r²SCAN run on Cu5Pt (space group P2/m) finished: lattice parameter a = 3.696 angstrom, lattice parameter b = 3.659 angstrom, unit-cell parameter c = 5.702 angstrom, crystallographic density Dx = 11.67 g cm⁻³, nearest-neighbor distance averaged over all atoms = 2.537 angstrom, mean interatomic distance between platinum and its 12 nearest neighbouring atoms = 2.601 angstrom
SCAN+rVV10 run on Ga2PdRu (space group Fm-3m) finished: DOS within ~0.2 eV of EF = 0.405 states/eV per atom, mean carrier speed at the Fermi energy = 4.826 10⁵ m/s
PBEsol run on LiKS (space group P63/mmc) finished: enthalpy of formation = -1.2 eV atom⁻¹
MACE-MPA-0 (machine-learned potential) run on Mg2Y6Ga3Si (space group I4mm), -2.4% biaxial strain in the (001) plane, other dimensions held finished: E(ε) − E(0) = 10.52 meV per atom, mean in-plane normal stress in the tension-positive convention = -3.048 GPa
MACE-MPA-0 (machine-learned potential) run on BiIn4 (space group P-3m1), +1.6% uniaxial deformation along [1-100] finished: E(ε) − E(0) = 0.250 meV per atom, uniaxial tensile stress (negative in compression) = 0.177 GPa
r²SCAN run on CdTlFBr2 (space group P21/m) (remark: doubtful: it includes the strain energy of another functional's geometry) finished: enthalpy of formation = -1.5 eV atom⁻¹
r²SCAN run on GaAlP2 (space group Pmn21) finished: volume per atom = 21 Å³/atom
TASK run on SrAl2P2 (space group P63/mmc) finished: directionally averaged hole effective mass (harmonic mean) = 0.266 m₀
PBEsol run on Cd3ZnSe2Te2 (space group R3m) finished: Hill-averaged shear modulus GH = 16.81 GPa, Young's modulus (Voigt–Reuss–Hill average) = 45.17 GPa, C11 = 74.70 GPa, C12 = 36.17 GPa, C13 = 32.78 GPa
r²SCAN+SOC run on Ir5Re (space group Cmmm), +1.5% (001) biaxial strain finished: DOS within ~0.2 eV of EF = 0.769 states/eV per atom, E(ε) − E(0) = 13.04 meV per atom, mean in-plane normal stress in the tension-positive convention = 9.450 GPa
PET-MAD-S 1.6 (machine-learned potential) run on SnInCu10 (space group C2/m), -0.8% (010) biaxial strain finished: lowest q = 0 optical phonon frequency ν_opt (minus sign if imaginary) = 51.58 1/cm
r²SCAN run on Sn2Au (space group Pnnm), +4.5% (010) biaxial strain (remark: doubtful) finished: E(ε) − E(0) = 9.241 meV per atom
r²SCAN run on FeN (space group I4/mmm) finished: volume per atom = 9 Å³/atom [experiment: FeN (F-43m): volume = 9.99 Å³/atom (diffraction)]
MS1 run on BaSrLaTaO6 (space group R3) finished: computed E_gap = 4.1 eV
HISS run on AlPt2Lu2 (space group C2/m) finished: volume per atom = 20 Å³/atom
LDA run on NiTiGe half-Heusler finished: volume per atom = 14 Å³/atom
r²SCAN run on Ni2ZrSi2 (space group Fmmm) finished: lattice parameter a = 5.304 angstrom, lattice parameter b = 5.307 angstrom, unit-cell parameter c = 9.637 angstrom, crystallographic density Dx = 6.484 g cm⁻³, nearest-neighbor distance averaged over all atoms = 2.381 angstrom, mean interatomic distance between zirconium and its 16 nearest neighbouring atoms = 2.975 angstrom
MACE-MPA-0 (machine-learned potential) run on Au2Pt3 (space group R-3m), +1.5% [11-20]/[0001] shear strain (remark: without LO-TO splitting) finished: highest Γ-point phonon frequency = 152 1/cm
HSE06 run on SrCdIn (space group C2/m) finished: volume per atom = 30 Å³/atom
LDA run on Cr3Rb3SeS5 (space group Cm) (remark: doubtful: it includes the strain energy of another functional's geometry) finished: enthalpy of formation = -1.0 eV atom⁻¹
r²SCAN run on Sn2SeTe (space group Pmm2) finished: computed E_gap = 0.0 eV
PBEsol run on Zr2Hf2CN3 (space group Pmm2) finished: θD from elastic constants = 595.9 K
PBEsol run on Cu2NbZrSi4 (space group P4mm) finished: C33 = 236.6 GPa, C44 = 131.0 GPa, ν_VRH = 0.223, speed of sound (longitudinal, polycrystalline) = 7.063 km s⁻¹, transverse wave speed cT in a polycrystalline solid = 4.217 km s⁻¹, θD from elastic constants = 570.9 K
LDA run on rock-salt TiC (space group Fm-3m) finished: DOS within ~0.4 eV of EF = 0.156 states/eV per atom
PET-OMat-S (machine-learned potential) run on Al2InP3 (space group I-4m2), +2% uniaxial deformation along [001] finished: volume per atom = 23 Å³/atom
PBEsol run on Hf2CO (space group I41/amd) finished: lowest q = 0 optical phonon frequency ν_opt (minus sign if imaginary) = 126.0 1/cm, e-ph resistivity at 300 K (I ∥ ab) = 13.90 μΩ-cm, ρph(300 K) along c = 32.02 μΩ-cm, λe-ph = 0.629, electron mean free path (EMFP) at 300 K = 6.378 nm
r²SCAN run on Tl4NaBr3I2 (space group C2/m) finished: lowest q = 0 optical phonon frequency ν_opt (minus sign if imaginary) = 19.91 1/cm, average high-frequency dielectric constant = 4.404, orientationally averaged refractive index in the long-wavelength limit = 2.099
MS1 run on wurtzite GaP, +0.8% uniaxial deformation along [11-20] (remark: doubtful: the cell isn't fully relaxed) finished: E(ε) − E(0) = 0.919 meV per atom, uniaxial tensile stress (negative in compression) = 1.540 GPa
PBEsol run on Mg4Se3Te (space group Cm), +0.5% uniaxial deformation along [010] finished: volume per atom = 28 Å³/atom
PBEsol run on SnCdLi2Te2Se2 (space group Fmm2) finished: enthalpy of formation = -0.6 eV atom⁻¹
HSE06 run on Ga2Al3PAs4 (space group Imm2) finished: volume per atom = 22 Å³/atom
MACE-MPA-0 (machine-learned potential) run on Mg2Hg2Se3Te (space group R3m), -1% biaxial strain in the (11-20) plane finished: volume per atom = 31 Å³/atom